| Compound | Space group | Case | Method | Remark | Result | measured |
|---|---|---|---|---|---|---|
| LuScTi4Co6 | I4/mmm | at 5 GPa | MACE-MPA-0 (machine-learned potential) | without LO-TO splitting | highest Γ-point phonon frequency 298 1/cm | - |
| Ru2GeSb | Pmc21 | - | PBEsol | - | min. optical phonon freq. at Γ (imag. as negative) 96.35 1/cm; λ 0.340; electron MFP at 300 K 3.354 nm | - |
| Y₆Co₄NiPd | No. 139 | - | r²SCAN | - | mean density of states in a window of roughly ±0.4 eV centred on E_F 0.455 states/eV per atom; DOS spin polarization near E_F 21.53 %; maximum local spin moment 1.358 μB | - |
| ordered In₀.₃₇₅Ga₀.₃₇₅Al₀.₂₅Sb | No. 160 | - | PET-OMAD-S (machine-learned potential) | - | C44 20.73 GPa; Poisson's ratio (Voigt–Reuss–Hill average) 0.278; empirical Vickers hardness estimate 3.538 GPa; polycrystalline longitudinal elastic wave velocity v_l 3.789 km/s; transverse sound velocity v_t of the polycrystalline aggregate 2.100 km/s; Debye characteristic temperature from elastic data 222.0 K | - |
| NiC₂N₂S₂ | No. 12 | - | BEEF-vdW | - | maximum local spin moment 1.350 μB | ordered moment 1.75 μB (for Ni, 1.5 K, neutron powder diffraction) |
| NiZnGe | Pmmm | - | AM05 | doubtful: it includes the strain energy of another functional's geometry | formation energy per atom -0.13 eV per atom | - |
| MgZn₅CdS₇ | No. 8 | - | r²SCAN+rVV10 | - | formation energy per atom -1.09 eV per atom | - |
| SbOBr | No. 129 | - | LDA | doubtful: it includes the strain energy of another functional's geometry | formation energy per atom -1.34 eV per atom | - |
| NiPd₃In₂ | No. 164 | - | HSE06 | - | mean density of states in a window of roughly ±0.2 eV centred on E_F 0.327 states/eV per atom | - |
| ZnZr₂N | No. 160 | same cell size and shape as MgZr₂N | LDA | - | mean density of states in a window of roughly ±0.2 eV centred on E_F 0.744 states/eV per atom; mean Fermi velocity ⟨v_F⟩ 3.050 10⁵ m/s | - |
| Zn₂GeTe₄ | No. 82 | - | WC | doubtful | electron effective mass 0.07 m_0 | - |
| BaAg2O2 | I41/amd | - | r²SCAN+rVV10 | - | calculated electronic band gap 2.15 eV | - |
| BaRh₂GeAs | No. 107 | - | HSE06 | - | K_0 78 GPa | - |
| BaMg₂Cu₂ | No. 139 | same cell size and shape as CaMg₂Cu₂ | PBEsol | - | min. optical phonon freq. at Γ (imag. as negative) 114.3 1/cm | - |
| Mg₃Y₃AgSi₂ | No. 189 | - | HSEsol | - | mean density of states in a window of roughly ±0.2 eV centred on E_F 0.244 states/eV per atom | - |
| Sn2GeS2Se4 | P3m1 | - | r²SCAN+rVV10 | - | volume per atom 24.1 Å3/atom | - |